Computed values

Q: What does LAK give for B2Si13Sn15 (space group Cm) (close dopant pair) (remark: doubtful: it includes the strain energy of another functional's geometry)?
A: The E(pair) − E(isolated defects) is 0.216 eV.

Q: What does MACE-MPA-0 (machine-learned potential) give for a neutral Ti-on-Hf antisite defect (Ti_Hf) (site 2 of 2) in Hf2ZrTiO8 (space group Pm) (24-atom host supercell, chemical potentials taken from the elemental phases)?
A: The formation energy is 1.67 eV.

Task: estimate the SevenNet-0 (machine-learned potential) result for a (11-20)-oriented CdHgSeTe surface (space group P3m1) (slab thickness = 4.5 Å).
Answer: specific surface energy 0.07 J/m²

Task: estimate the PET-OMAD-S (machine-learned potential) result for Ba4I7Cl (space group Pm).
Answer: GH 7.51 GPa, Young's modulus E in the Hill approximation 20.11 GPa, Γ-point frequency of the computational cell's topmost phonon branch 131.8 cm-1, enthalpy of mixing ΔH_mix from the Pnma end members BaCl2 and BaI2 -0.893 meV/atom, VRH Poisson's ratio 0.338 and longitudinal acoustic velocity (polycrystalline average) 2.425 km/s

Task: estimate the DFT (LDA) result for Ti substituting for Re (Ti_Re) in Re2Al (space group I4/mmm) (1/18 substitution) (remark: doubtful: it includes the strain energy of another functional's geometry).
Answer: ΔE_sub -0.07 eV

Task: estimate the HSE06@PBE result for a (0001)-oriented corundum-type Ga2O3 surface (slab thickness = 6.7 Å).
Answer: conduction band minimum below the vacuum level 3.47 eV
As measured, Ga2O3 (C2/m) has an electron affinity of 4 eV (approximate).

Q: What does DFT-PBEsol give for alpha-PbF2 (space group Pnma)?
A: The enthalpy of formation is -2.37 eV atom⁻¹.
When PbF2 (Pnma) is measured, the formation enthalpy is -664 kJ/mol (orthorhombic).

Task: estimate the RPBE result for a neutral F interstitial defect (F_i) in trigonal Te (space group P3121) (27-atom host supercell, chemical potentials taken from the elemental phases) (remark: doubtful: it includes the strain energy of another functional's geometry).
Answer: formation energy -1.14 eV

Q: What does RPBE+D3 give for AlCu (space group P4/mmm)?
A: The electronic density of states near the Fermi level (within about 0.2 eV) is 0.362 states/eV per atom.

Task: estimate the SevenNet-l3i5 (machine-learned potential) result for Hf2MnAs2 (space group Cm).
Answer: V/N 17.6 Å3/atom

Q: What does HSEsol give for a (11-20)-oriented NaYbS2 surface (space group R-3m) (slab thickness = 5.9 Å) (remark: 4f levels left out)?
A: The conduction band minimum below the vacuum level is 2.50 eV.

Q: What does DFT (LDA) give for Mo2Te3S (space group Cm)?
A: The calculated minimum direct energy gap is 0.970 eV.

Q: What does hybrid DFT (HSE06) give for the (110) surface of MgZnO2 (space group P4/mmm) (17.0 Å film)?
A: The calculated band gap is 2.98 eV.
In the lab, MgZnO2 (alloy, P63mc) shows a band gap of 4.5 eV (film).

Q: What does DFT-PBE give for Al5N3As2 (space group I-4m2)?
A: The enthalpy of formation is -0.72 eV atom⁻¹.

Task: estimate the DFT-PBE result for a (100)-oriented FeSeS surface (space group Pmn21) (slab thickness = 3.5 Å) (remark: doubtful: it includes the strain energy of another functional's geometry).
Answer: specific surface energy 0.74 J/m²

Q: What does DFT-PBEsol give for a (11-20)-oriented ZrTiN2 surface (space group R-3m) (slab thickness = 6.2 Å)?
A: The specific surface energy is 2.89 J/m².

Q: What does DFT-PBE give for a (010)-oriented ZrGa2 surface (space group Cmmm) (slab thickness = 6.5 Å)?
A: The electronic density of states near the Fermi level (within about 0.2 eV) is 0.374 states/eV per atom.

Q: What does DFT-PBE give for Hg2MnReO6 (space group Fm-3m) (remark: not the ground state)?
A: The V/N is 12.4 Å3/atom.

Task: estimate the revPBE result for a neutral vacant Sc site (Vac_Sc) in LiScO2 (space group I41/amd) (32-atom host supercell, chemical potentials taken from the elemental phases) (remark: doubtful: it includes the strain energy of another functional's geometry).
Answer: formation energy 12.77 eV

Q: What does PET-OMat-S (machine-learned potential) give for GaP?
A: The V/N is 20.9 Å3/atom.
In the lab, it shows a volume of 20.24 Å³/atom (diffraction).

Q: What does DFT-PBE give for a (100)-oriented RuNiGe2 surface (space group P21) (slab thickness = 9.5 Å)?
A: The specific surface energy is 1.40 J/m².

Q: What does DFT (LDA) give for Ge2SiC (space group R3m)?
A: The cell parameter a is 3.529 Å, the c-axis lattice parameter is 17.65 Å, the ρ is 4.850 g/cm³, the average nearest-neighbor distance is 2.037 Å and the smallest interatomic separation is 1.877 Å.

Task: estimate the DFT (LDA) result for a 2D form of Pd3P2S8 (space group P-3m1) (number of layers: 1) (remark: doubtful).
Answer: hole effective mass mh* harmonically averaged over directions 1.113 m_e

Q: What does PBEsol+D3 give for the (100) surface of K2Zn6O7 (space group P42/mnm) (10.8 Å film)?
A: The IP is 5.16 eV.

Q: What does DFT-PBEsol give for FeNiHf2O6 (space group R3)?
A: The magnetic moment per atom is 0.60 μ_B/atom.

Q: What does rev-vdW-DF2 give for a 2D form of SnBiSbTe4 (space group R3m) (number of layers: 1)?
A: The IP is 5.17 eV.

Q: What does PW91 give for Sb substituting for Mo (Sb_Mo) in TaMoS2Se2 (space group P-6m2) ((0001) biaxial strain ε∥ = -3% (ordered-cell indexing), 1 of 4 sublattice sites) (remark: doubtful: it includes the strain energy of another functional's geometry)?
A: The ΔE_sub is 5.89 eV.

Q: What does HSE06@PBE give for a (100)-oriented AlTaO4 surface (space group C2/m) (slab thickness = 11.6 Å)?
A: The conduction band minimum below the vacuum level is 3.01 eV.

Task: estimate the DFT (LDA) result for a (11-20)-oriented rhombohedral Bi surface (space group R-3m) (slab thickness = 11.5 Å).
Answer: work function φ 4.52 eV
When Bi (A7, R-3m) is measured, the work function is 4.36 eV (photoelectric).

Task: estimate the PBEsol+D3 result for a 2D form of Sn2SSe3 (space group Pm) (2-layer stack) (remark: doubtful).
Answer: IP 5.92 eV

Task: estimate the rVV10 result for P substituting for Si (P_Si) (site 6 of 7) in Sn2Ge3Si7 (space group P3m1) (14.3% P doping).
Answer: electronic density of states near the Fermi level (within about 0.4 eV) 0.183 states/eV per atom

Task: estimate the MACE-MPA-0 (machine-learned potential) result for CsRbLiInCl6 (space group F-43m).
Answer: V/N 28.3 Å3/atom